cobalt titanium fluoride (CoTiF6) in R-3 / r²SCAN / maximum on-site magnetic moment: 2.62 μ_B / magnetization: 0.00 T / E(lowest non-FM order) − E(FM): -3 meV per magnetic atom
magnesium manganese germanide (MgMnGe) in F-43m / r²SCAN / enthalpy of formation: -0.20 eV/atom
lithium chromium oxide (LiCr2O4) in Imma / r2SCAN+U / mean atomic volume: 9.6 A^3/atom
NaAgF4 in I4/mcm / r²SCAN / crystal density: 4.35 g/cc / energy of cohesion: 3.13 eV/atom [expt.: density = 4.23 g/cm³ (KBrF4 type, powder, X-ray density)]
CeIrAl intermetallic in Pnma / r²SCAN / net magnetization: 0.13 Bohr magnetons per atom
Zr5SiSb3 in P6_3/mcm / r2SCAN+rVV10 / mean atomic volume: 20.8 A^3/atom
Tl3ZnCl5 in Fm-3m / HSE / theoretical E_g^dir: 4.56 eV
lithium silver iodide (LiAgI2) in I4_1/amd / r²SCAN / crystal density: 5.42 g/cc / formation energy with respect to competing phases: 39 meV/atom / energy of cohesion: 2.55 eV/atom
lanthanum zinc bismuth antimonide (LaZnBiSb) in P4/nmm / r²SCAN / crystal density: 8.09 g/cc / energy of cohesion: 3.25 eV/atom / density of states at the Fermi energy: 0.37 per eV per atom
strontium iron aluminum oxide (Sr3Fe2AlO8) in Pmmm / r²SCAN / maximum on-site magnetic moment: 3.30 μ_B / magnetization: 0.00 T / modulus of the electron spin polarization P(E_F): 0.0 % / E(lowest non-FM order) − E(FM): -15 meV per magnetic atom
Ni6SnTeSe in I4mm / r²SCAN / crystal density: 8.69 g/cc / formation energy with respect to competing phases: 28 meV/atom / energy of cohesion: 4.18 eV/atom / density of states at the Fermi energy: 0.55 per eV per atom
SrMgSnS4 in I-4 / GGA-PBE / enthalpy of formation: -1.17 eV/atom
Zn2TeCl2 in P212121 / r2SCAN+D4 / mean atomic volume: 25.7 A^3/atom
TiSi5O12 in I-4m2 / r²SCAN / net magnetization: 0.00 Bohr magnetons per atom
Mn2O3 in I4/m / r²SCAN / maximum on-site magnetic moment: 3.68 μ_B / magnetization: 0.00 T / E(lowest non-FM order) − E(FM): -36 meV per magnetic atom [expt.: Mn2O3 (Pbca): ordered moment = 4.2 μB (for Mn, 2 K, neutron powder diffraction)]
pyrochlore lutetium titanate / r2SCANh / theoretical E_g^dir: 4.10 eV / crystal density: 7.45 g/cc [expt.: density = 7290 kg/m³]
scandium aluminum boride (ScAlB) in P-3m1 / r²SCAN / enthalpy of formation: -0.49 eV/atom
Ge4TeSe3 in R-3m / HSE / theoretical band gap: 0.23 eV
Cs2PbSn intermetallic in C2 / r²SCAN / theoretical band gap: 0.91 eV
LuRu2CP in Cmcm / r²SCAN / net magnetization: 0.00 Bohr magnetons per atom
Y5Mg intermetallic in R32 / r²SCAN / net magnetization: 0.61 Bohr magnetons per atom
cesium hexafluorostannate in Fm-3m / GGA-PBE / mean atomic volume: 23.2 A^3/atom
lithium chromium oxide (Li2CrO3) in Immm / r2SCAN+U / enthalpy of formation: -2.19 eV/atom
LaHCl2 in P6_3/mmc / rev-vdW-DF2 / net magnetization: 0.00 Bohr magnetons per atom